First-principles data

Cu2SnBi (P-6m2) was studied in revPBE (remark: doubtful), where its average Fermi velocity equals 8.475 10⁵ m/s. NbMoC2 (Pmm2) was studied in DFT (r2SCAN), where its lattice constant a equals 2.846 Å, its cell length b equals 2.984 Å, its lattice constant c equals 5.162 Å, its crystallographic density Dx equals 8.061 g/cc, its average nearest-neighbor distance equals 2.212 Å and its shortest C–neighbor distance in the first coordination shell equals 2.188 Å. BST50 (Imm2) was studied in BLYP, where its hole effective mass mh* harmonically averaged over directions equals 1.401 m0. Within DFT (LDA), NiCu3 (Pm-3m) is found to have a mean atomic volume of 10.6 Å3/atom. Within PBE+D3(BJ), SnZnTe2 (P-6m2) is found to have an average DOS within approximately ±0.2 eV of the Fermi level of 0.219 states/eV per atom. RuTiSi4 (R-3m) was studied in DFT-PBEsol, where its E_f equals -0.39 eV/atom. Within r2SCAN+rVV10, SnSiTe (P4/nmm) ((001) plane strained biaxially by +0.8%) (remark: doubtful) is found to have a strain energy of 1.581 meV/atom. A sheet of MoSSe was studied in HSE03 (remark: doubtful), where its vacuum work function equals 4.43 eV. NbSi2CGe2 (P3m1) was studied in PW91, where its average DOS within approximately ±0.2 eV of the Fermi level equals 0.395 states/eV per atom. Within mBJ, Sr2ZrSnO6 (I4/m) is found to have a calculated direct gap Eg,dir of 5.267 eV. CsRbSnI6 (F-43m) ((111) plane strained biaxially by +0.75%) was studied in DFT-PBEsol, where its calculated band gap equals 0.00 eV. Within DFT-PBEsol, Ti4CN3 (Pm-3m) (at a pressure of 7.5 GPa) is found to have an average DOS within approximately ±0.2 eV of the Fermi level of 0.352 states/eV per atom, a Hill-averaged shear modulus GH of 227.7 GPa, an E_Hill of 553.9 GPa, a C11 of 717.1 GPa, a C12 of 129.2 GPa and a C44 of 191.8 GPa. Within DFT (LDA), c-silicon is found to have a mean atomic volume of 19.6 Å3/atom. As measured, Si (Fd-3m) has a volume of 20.02 Å³/atom (298 K, diffraction). HfZrTi2O8 (Pm) (-1% axial strain in the [001] direction) was studied in DFT-PBEsol, where its lattice constant a equals 6.264 Å, its cell length b equals 3.898 Å, its lattice constant c equals 9.165 Å, its crystallographic density Dx equals 3.662 g/cc, its average nearest-neighbor distance equals 1.884 Å and its shortest Zr–neighbor distance in the first coordination shell equals 1.963 Å. Within DFT-PBEsol, Mg2Zn2SSe3 (P3m1) ((0001) plane strained biaxially by +0.5%) is found to have a calculated direct gap Eg,dir of 1.774 eV. Within PET-OMAD-S (machine-learned potential), Nb5MoN6 (Amm2) (+1% uniaxial strain along [010]) is found to have a strain energy of 1.276 meV/atom and a tension-positive uniaxial stress of 3.851 GPa. Within AM05, SiO2 (P6222) (remark: doubtful: it includes the strain energy of another functional's geometry) is found to have an E_f of -2.63 eV/atom. Experiment gives SiO2 (low quartz (α), P3121) a formation enthalpy of -3.1463 eV/atom (298 K). Al4As3Sb (Cm) ((010) plane strained biaxially by -0.5%) was studied in DFT-PBE, where its mean atomic volume equals 24.9 Å3/atom. Ta3MnS6 (P63/mcm) was studied in DFT-PBE, where its mean atomic volume equals 16.6 Å3/atom. CdI2-type hafnium diselenide was studied in PBE+D3(BJ), where its mean atomic volume equals 24.2 Å3/atom. RbKVF6 (P21) was studied in DFT (r2SCAN), where its max. atomic spin moment ms equals 0.960 Bohr magnetons. Within DFT (r2SCAN), AgAl (Pmmn) ((010) plane strained biaxially by -1.2%) is found to have a DOS(EF) of 0.224 states/eV per atom. CaBeTiPb2 (P4/nmm) was studied in PET-OMat-S (machine-learned potential), where its E_f equals 0.02 eV/atom. Sc3InAlN5 (Imm2) ((001) plane strained biaxially by +1.5%) was studied in DFT-PBE, where its strain energy equals 6.539 meV/atom and its avg. in-plane stress (+ = tension) equals 6.270 GPa. Within PBE+rVV10L, Sn3PtS8 (P-3m1) is found to have a hole effective mass mh* harmonically averaged over directions of 1.984 m0. Within HSE06@PBE, InGa2AlO6 (R3) is found to have a calculated band gap of 4.33 eV. Within PET-OMat-S (machine-learned potential), VFe7B4 (Cmm2) is found to have a mean atomic volume of 9.1 Å3/atom. Nb2CN (P4/mmm) was studied in LAK, where its mean atomic volume equals 11.5 Å3/atom. Within rev-vdW-DF2, WMo3O12 (Pm) (+1.2% axial strain in the [100] direction) is found to have a mean atomic volume of 12.8 Å3/atom. An isolated sheet of Sb2AsPO8 was studied in DFT (r2SCAN) (remark: doubtful), where its electron affinity (EA) equals 2.67 eV. SiSn (Pmma) was studied in PET-MAD-S 1.6 (machine-learned potential), where its lowest optical phonon frequency at Γ (imaginary shown as negative) equals 78.84 cm⁻¹. TiTa2NbC4 (C2/m) was studied in AM05 (remark: doubtful: it includes the strain energy of another functional's geometry), where its E_f equals -0.73 eV/atom.